Calculated properties

We ran r²SCAN on CaPdO₂ (C2/m, #12) and found that its mean atomic volume is 13.1 Å3/atom. We ran HSE on Ca₃CrN₄ (Pmn2₁, #31) and found that its mean atomic volume is 15.4 Å3/atom. We ran HSE on Hg3In2Se6 (R3) and found that its mean atomic volume is 30.0 Å3/atom. We ran HSE on La₂O₂Te (I4/mmm, #139) and found that its mean atomic volume is 22.3 Å3/atom. Measurements on it find a volume of 22.26 Å³/atom (diffraction). We ran r²SCAN on BaSiO3 (C2/c) and found that its mean atomic volume is 17.1 Å3/atom. When Fe₅GaAl₂ (I4/mmm, #139) is calculated with r²SCAN, the mean atomic volume is 12.5 Å3/atom. When BaPd₃Cu₂ (P6/mmm, #191) is calculated with r2SCAN+rVV10, the mean atomic volume is 17.8 Å3/atom. We ran GGA-PBEsol on Hf₂Al₄C₅ (R3̄m, #166) and found that its mean atomic volume is 11.7 Å3/atom. We ran r²SCAN on Co2AlGe2 (P-3m1) and found that its mean atomic volume is 13.2 Å3/atom. When InAlTe₃ (Cc, #9) is calculated with r2SCAN+rVV10, the mean atomic volume is 34.0 Å3/atom. When PbZn15O16 (Cm) is calculated with B3LYP, the mean atomic volume is 12.7 Å3/atom. We ran r²SCAN on BaZn₂O₃ (Immm, #71) and found that its mean atomic volume is 13.3 Å3/atom. When Y₃MoO₆ (R3̄, #148) is calculated with r²SCAN, the mean atomic volume is 14.1 Å3/atom. We ran r²SCAN on Li4ZnSi (P6/mmm) and found that its mean atomic volume is 14.1 Å3/atom. We ran r2SCAN+rVV10 on La₃InTe₂ (Immm, #71) and found that its mean atomic volume is 34.4 Å3/atom. When Rh2O3 (R-3c) is calculated with r²SCAN, the mean atomic volume is 10.6 Å3/atom. We ran r²SCAN on Mg₄HfTa₇N₁₂ (P3̄1m, #162) and found that its mean atomic volume is 10.3 Å3/atom. We ran r2SCANh on CaPd₂Si₂ (I4/mmm, #139) and found that its mean atomic volume is 17.3 Å3/atom. We ran r²SCAN on TiAlGe (Cmcm, #63) and found that its mean atomic volume is 15.7 Å3/atom. When stannite CuZn₂InSe₄ is calculated with r2SCAN+rVV10, the mean atomic volume is 23.3 Å3/atom. We ran r²SCAN on In₂₄V₇SbO₅₆ (Fmm2, #42) and found that its mean atomic volume is 12.0 Å3/atom. We ran r²SCAN on BaSrO₂ (I4₁/amd, #141) and found that its mean atomic volume is 19.2 Å3/atom. When Ag₃AsSe₃ (R3c, #161) is calculated with r²SCAN, the mean atomic volume is 24.0 Å3/atom. When it is measured, the volume is 23.06 Å³/atom (diffraction). When Hf3Zn11 (Immm) is calculated with r²SCAN, the mean atomic volume is 15.5 Å3/atom.